Computed values

[r²SCAN+rVV10] Ca2BiTaO6 (P21/c), at 16 GPa: volume per atom = 12.4 Å3/atom
[PBEsol] monoclinic TaVO5 (P2/m): volume per atom = 12.4 Å3/atom; vs experiment: TaVO5 (Pnma): volume = 16.19 Å³/atom (diffraction)
[PBE] orthorhombic CoNi3Si8 (Cmmm): volume per atom = 13.2 Å3/atom
[PBE] Ta2AuCu (Pmmm): volume per atom = 16.5 Å3/atom
[PBEsol] rhombohedral C2Si3 (R-3m): volume per atom = 11.5 Å3/atom
[PBE+U] trigonal KFeMo2O8 (P-3m1): volume per atom = 17.5 Å3/atom
[PBEsol] tetragonal Hf2Si3Ge5 (I-4m2): volume per atom = 23.8 Å3/atom
[PBEsol] W2Ti2Si3Ge (Pmm2), +2% biaxial strain in the (010) plane: volume per atom = 14.9 Å3/atom
[PBE] MgZn7O8 (Pm), -0.8% uniaxial strain along [010]: volume per atom = 12.3 Å3/atom
[PBEsol] AlPO4 (I-4): volume per atom = 15.8 Å3/atom; vs experiment: AlPO4 (P3121): volume = 12.86 Å³/atom (diffraction)
[PBEsol] LaMnSi2 (Cmcm), -2% biaxial strain in the (010) plane: volume per atom = 17.5 Å3/atom; vs experiment: unstrained LaMnSi2 (Cmcm): volume = 18.86 Å³/atom (293 K, diffraction)
[PBE+D3(BJ)] VWSSe3 (P3m1): volume per atom = 18.9 Å3/atom
[PET-MAD-S 1.6 (machine-learned potential)] trigonal Ta4CN (P31m): volume per atom = 13.5 Å3/atom
[PET-OMAD-S (machine-learned potential)] orthorhombic HfWC2 (Imma): volume per atom = 11.1 Å3/atom
[PET-OMat-S (machine-learned potential)] MnN2O6 (Pa-3), -1% uniaxial strain along [111]: volume per atom = 13.2 Å3/atom; vs experiment: unstrained MnN2O6 (Pa-3): volume = 11.85 Å³/atom (diffraction)
[PBE] orthorhombic HfZr3O8 (Amm2): volume per atom = 11.5 Å3/atom
[SevenNet-0 (machine-learned potential)] trigonal LaLuAl2O6 (P-3m1): volume per atom = 12.5 Å3/atom
[PBE+D3(BJ)] cubic MgO (Fm-3m): volume per atom = 9.3 Å3/atom; vs experiment: volume = 9.44 Å³/atom (diffraction)
[r2SCAN] double perovskite Ba2YBiO6 (Fm-3m), under 2.5 GPa: volume per atom = 15.6 Å3/atom; vs experiment: Ba2YBiO6 (Fm-3m) at ambient pressure: volume = 15.73 Å³/atom (diffraction)
[r2SCAN] orthorhombic WMoO6 (Amm2): volume per atom = 14.1 Å3/atom
[SevenNet-0 (machine-learned potential)] trigonal MgCd2NiO4 (P3m1): volume per atom = 14.6 Å3/atom
[r2SCAN] monoclinic Te (C2/m): volume per atom = 32.7 Å3/atom; vs experiment: Te (P3221): volume = 33.77 Å³/atom (diffraction)
[r2SCAN] monoclinic HfRu2NiSi4 (Pm), uniaxial [001] strain of +1%: volume per atom = 14.4 Å3/atom
[MACE-MPA-0 (machine-learned potential)] orthorhombic VMnB4 (Pmmm), ε_biax = -1.2% in the (100) plane: volume per atom = 7.5 Å3/atom